NbVC [P4/nmm] | r²SCAN | density of states N(E) averaged over approximately EF ± 0.2 eV 0.406 states/eV per atom
strontium zirconium zinc antimonide SrZrZn4Sb4 [P2/m] | GGA-PBE | density of states N(E) averaged over approximately EF ± 0.2 eV 0.452 states/eV per atom
ordered Mg0.5Cd0.5SnSe2 [Cmmm] | GGA-PBE | density of states N(E) averaged over approximately EF ± 0.2 eV 0.151 states/eV per atom
FeCoNi2B2 [Fmm2], +1.2% uniaxial strain along [010] | RPBE | density of states N(E) averaged over approximately EF ± 0.2 eV 0.851 states/eV per atom | spin polarisation of the electronic states near the Fermi level -37.30 % | maximum local spin moment 2.058 μ_B
Ag-Ni-Sn compound Ag2Ni3Sn2 [Cm], -3% (010) biaxial strain | LAK | density of states N(E) averaged over approximately EF ± 0.2 eV 0.541 states/eV per atom
W-Mo compound WMo2 [P-3m1] | LDA+SOC | density of states N(E) averaged over approximately EF ± 0.2 eV 0.578 states/eV per atom | mean Fermi speed 7.262 10⁵ m/s
ZrMoS4 [P-6m2], +1.5% uniaxial strain along [11-20], other dimensions held | RPBE (remark: doubtful) | density of states N(E) averaged over approximately EF ± 0.2 eV 0.172 states/eV per atom
WMo [C2/m], +1.5% uniaxial strain along [010] | WC | density of states N(E) averaged over approximately EF ± 0.2 eV 0.541 states/eV per atom
Na-La-Ag-Zn compound NaLaAg2Zn2 [Cm], uniaxial [010] strain of -0.8% | GGA-PBE | density of states N(E) averaged over approximately EF ± 0.2 eV 0.634 states/eV per atom | strain energy 0.329 meV/atom | longitudinal stress in uniaxial tension (+) or compression (−) -0.490 GPa
Bi2TiAlO6 [P4/mmm], at 3 GPa | GGA-PBE | density of states N(E) averaged over approximately EF ± 0.2 eV 0.290 states/eV per atom
ordered CaCd0.5Zn0.5S2 [P4/mmm] | AM05 (remark: doubtful) | density of states N(E) averaged over approximately EF ± 0.2 eV 0.061 states/eV per atom
GaAlNAs [Pmm2], in the unit cell of GaAlNP | GGA-PBE | density of states N(E) averaged over approximately EF ± 0.2 eV 0.143 states/eV per atom
Au-Pd compound Au3Pd [Pmmn] | GGA-PBEsol | density of states N(E) averaged over approximately EF ± 0.2 eV 0.282 states/eV per atom
GaB2N2Sb [Cm], P = 2 GPa | rVV10 | density of states N(E) averaged over approximately EF ± 0.2 eV 0.306 states/eV per atom
magnesium aluminum niobium oxide MgAl2NbO6 [R32] | LDA | density of states N(E) averaged over approximately EF ± 0.2 eV 0.465 states/eV per atom
PtNi3Si4 [R3] | AM05 | density of states N(E) averaged over approximately EF ± 0.2 eV 0.385 states/eV per atom
B2NP [P3m1] | r2SCAN+D3(BJ)-ATM | density of states N(E) averaged over approximately EF ± 0.2 eV 0.161 states/eV per atom
fcc Cu | GGA-PBE | density of states N(E) averaged over approximately EF ± 0.2 eV 0.300 states/eV per atom | mean Fermi speed 10.86 10⁵ m/s
MoGa4 [Immm] | WC (remark: doubtful) | density of states N(E) averaged over approximately EF ± 0.2 eV 0.245 states/eV per atom
MoReP2Cl2 [Cm], -1.5% (100) biaxial strain | GGA-PBE | density of states N(E) averaged over approximately EF ± 0.2 eV 0.477 states/eV per atom
Pt [Fm-3m] | PW91 | density of states N(E) averaged over approximately EF ± 0.2 eV 1.848 states/eV per atom | mean Fermi speed 4.112 10⁵ m/s
Hf4CN3 [Cmmm] | TPSS | density of states N(E) averaged over approximately EF ± 0.2 eV 0.243 states/eV per atom
β-tin Si [I41/amd] | r²SCAN | density of states N(E) averaged over approximately EF ± 0.2 eV 0.332 states/eV per atom | mean Fermi speed 13.20 10⁵ m/s
HfTaC2 [R-3m] | r²SCAN | density of states N(E) averaged over approximately EF ± 0.2 eV 0.261 states/eV per atom | mean Fermi speed 7.971 10⁵ m/s
Ti-Au-Cu compound TiAuCu2 [P4/mmm] | GGA-PBE | density of states N(E) averaged over approximately EF ± 0.2 eV 0.768 states/eV per atom | mean Fermi speed 2.647 10⁵ m/s | spin polarisation of the electronic states near the Fermi level 25.35 % | maximum local spin moment 0.361 μ_B
Hg2CrO4 [I4/mmm] | PW91 | density of states N(E) averaged over approximately EF ± 0.2 eV 0.354 states/eV per atom
LiHgB2C2 [P-3m1], P = 4 GPa | PBE+D3(BJ) | density of states N(E) averaged over approximately EF ± 0.2 eV 0.237 states/eV per atom
NbWN2Cl2 [Cm], +1.2% (100) biaxial strain | PBE+D3(BJ) | density of states N(E) averaged over approximately EF ± 0.2 eV 0.295 states/eV per atom | strain energy 4.724 meV/atom | average in-plane stress (tensile positive) 4.379 GPa
ordered Ta0.25Nb0.75N [Pm], uniaxial [010] strain of +1%, laterally clamped | GGA-PBE | density of states N(E) averaged over approximately EF ± 0.2 eV 0.302 states/eV per atom
rubidium indium selenide RbInSe [Cmcm], in the unit cell of RbAuSe | GGA-PBE (remark: doubtful) | density of states N(E) averaged over approximately EF ± 0.2 eV 0.312 states/eV per atom
tetragonal SrRuO3 [I4/mcm], +1.5% (001) biaxial strain | GGA-PBE | density of states N(E) averaged over approximately EF ± 0.2 eV 0.539 states/eV per atom | spin polarisation of the electronic states near the Fermi level -23.83 % | maximum local spin moment 1.130 μ_B; vs measured: unstrained SrRuO3 (Pnma): ordered moment 1.4 μB (for Ru, neutron powder diffraction)
face-centered cubic Au | GGA-PBE | density of states N(E) averaged over approximately EF ± 0.2 eV 0.292 states/eV per atom | mean Fermi speed 13.27 10⁵ m/s | Hill-averaged shear modulus GH 18.49 GPa | Young's modulus (Voigt–Reuss–Hill average) 53.13 GPa | C11 154.8 GPa | C12 133.1 GPa; vs measured: shear modulus 28 GPa (fcc, polycrystal), Young's modulus 78 GPa (293 K), C11 192.44 GPa (single crystal, 296.5 K), C12 158 GPa (fcc, single crystal)